Simulation summary

* LiLu2RuO6 in P21/c: PBEsol+SOC net magnetization 0.30 Bohr magnetons per atom
* Sr3Sb2O8 in R-3m: PET-OMAD-S (machine-learned potential) volume 15.6 Å³ per atom
* AlInB2SbP3 in Pmm2: BLYP (remark: doubtful: it includes the strain energy of another functional's geometry) formation energy per atom 0.01 eV per atom
* SrMgPd2Zn2 in P-3m1: PET-OMat-S (machine-learned potential) formation energy per atom -0.55 eV per atom
* Au2N2C2SO in Pm, +2% equibiaxial strain in (001): HSE06+D3 computed minimum direct band gap 3.382 eV
* MgZr2ScN in P4/mmm: DFT (PBEsol) D(E) averaged from about 0.2 eV below to about 0.2 eV above EF 0.479 states/eV per atom
* CsCaSbCl6 in P312: DFT (PBEsol) formation energy per atom -1.72 eV per atom
* BiCsS2 in R-3m: DD-RSH-CAM computed minimum direct band gap 2.557 eV; vs observed: BiCsS2 (β, CsSbS2 type, P21/c): band gap = 1.43 eV
* Ba2TlVO6 in Fm-3m: DFT (PBEsol) (remark: without LO-TO splitting) highest-frequency Γ mode without LO–TO splitting 748 cm^-1
* ordered Zr0.5Ti0.5Ir3 in P4/mmm: HSE06 hybrid DFT (remark: doubtful: it includes the strain energy of another functional's geometry) formation energy per atom -0.87 eV per atom
* BaTi2N3 in Immm: MACE-MPA-0 (machine-learned potential) compression modulus 147 GPa
* Hg2Cd4STe5 in P3m1, -1% equibiaxial strain in (0001): Stillinger-Weber (force field) energy relative to the unstrained structure 1.728 meV per atom, ⟨σ∥⟩ (tension positive) -0.868 GPa
* SnZnCu2Se3Te in Cm, +2.4% equibiaxial strain in (001): r2SCAN meta-GGA lowest zone-center optical phonon frequency (negative if imaginary) 57.19 cm^-1
* Bi2In2S5O in P1, -2.25% biaxial strain in the (010) plane: DD-PBE0 computed bandgap 1.80 eV
* BaNbNO2 in P4mm: PBEsol+DMFT largest local d moment surviving at long times in the paramagnet 0.039 μ_B, maximum short-time (τ = 0) d-shell moment 1.461 μ_B
* Ge3As4 in Fd-3m: r2SCAN meta-GGA formation energy per atom 0.26 eV per atom
* Al5Nb3 in Fmm2: r2SCAN meta-GGA (remark: doubtful) total EPC strength λ 1.344, electronic MFP λe (T = 300 K) 1.414 nm
* IrTlCs2Cl6 in Fm-3m: MACE-MPA-0 (machine-learned potential) longitudinal sound velocity vl (polycrystalline) 2.746 km/s, polycrystalline transverse sound velocity 1.423 km/s, Debye characteristic temperature from elastic data 147.1 K
* InZr2N MAX phase, +1.5% strain applied along the [0001] axis: r2SCAN meta-GGA ⟨ε⊥⟩ -0.422 %
* CaGe2O5 in P-1: HSE06 hybrid DFT unit-cell edge length a 5.454 angstrom, lattice parameter b 5.517 angstrom, c-axis length 6.905 angstrom, ρ 4.821 g cm⁻³, mean NN distance 1.835 angstrom, shortest Ge–neighbor distance in the first coordination shell 1.746 angstrom; vs observed: c = 6.862 Å (powder X-ray diffraction, on the paper's own axes); CaGe2O5 (phase not stated): density = 4.86 g/cm³
* Ti3Ge4Si2 in C222: PET-MAD-S 1.6 (machine-learned potential) (remark: without LO-TO splitting) highest-frequency Γ mode without LO–TO splitting 337 cm^-1
* Pb7Si3C4 in R3m: PET-MAD-S 1.6 (machine-learned potential) formation energy per atom 0.83 eV per atom
* AlGaCuTi in Pmmm, in the HfCuGaAl lattice: DFT (PBEsol) (remark: without LO-TO splitting) highest-frequency Γ mode without LO–TO splitting 310 cm^-1
* B4P2AsSb in Amm2, under 2.5 GPa pressure: r2SCAN meta-GGA volume 13.4 Å³ per atom
* V3WZr2 in R-3m: HSE06 hybrid DFT volume 16.8 Å³ per atom
* ZnCu6Pd in P4/mmm: DFT (PBEsol) elastic stiffness c33 204.1 GPa, elastic stiffness c44 89.88 GPa, polycrystalline Poisson's ratio ν (Hill average) 0.342, longitudinal sound velocity vl (polycrystalline) 5.041 km/s, polycrystalline transverse sound velocity 2.470 km/s, Debye characteristic temperature from elastic data 360.8 K
* TiZr3P2Te4 in Pm, in the Zr3TiP2Se4 lattice: r²SCAN+D3(BJ) lowest zone-center optical phonon frequency (negative if imaginary) 88.55 cm^-1
* Ti3Al2 in R-3m: SCAN+rVV10 D(E) averaged from about 0.2 eV below to about 0.2 eV above EF 0.535 states/eV per atom, spin polarisation in the vicinity of the Fermi level -22.24 %, highest spin moment of any atom 0.810 μ_B
* ordered Ge0.25Si0.75 in P-4m2, +1.6% strain applied along the [100] axis: DFT (PBEsol) volume 20.8 Å³ per atom
* CsAg2RhF6 in R-3, +1.6% uniaxial strain along [11-20], other dimensions held: r2SCAN meta-GGA static dielectric constant 6.7
* Zn3Au2Ni in P4/mmm: BEEF-vdW volume 15.2 Å³ per atom
* VAgBaNaSe4 in I-4: MGGAC net magnetization 0.12 Bohr magnetons per atom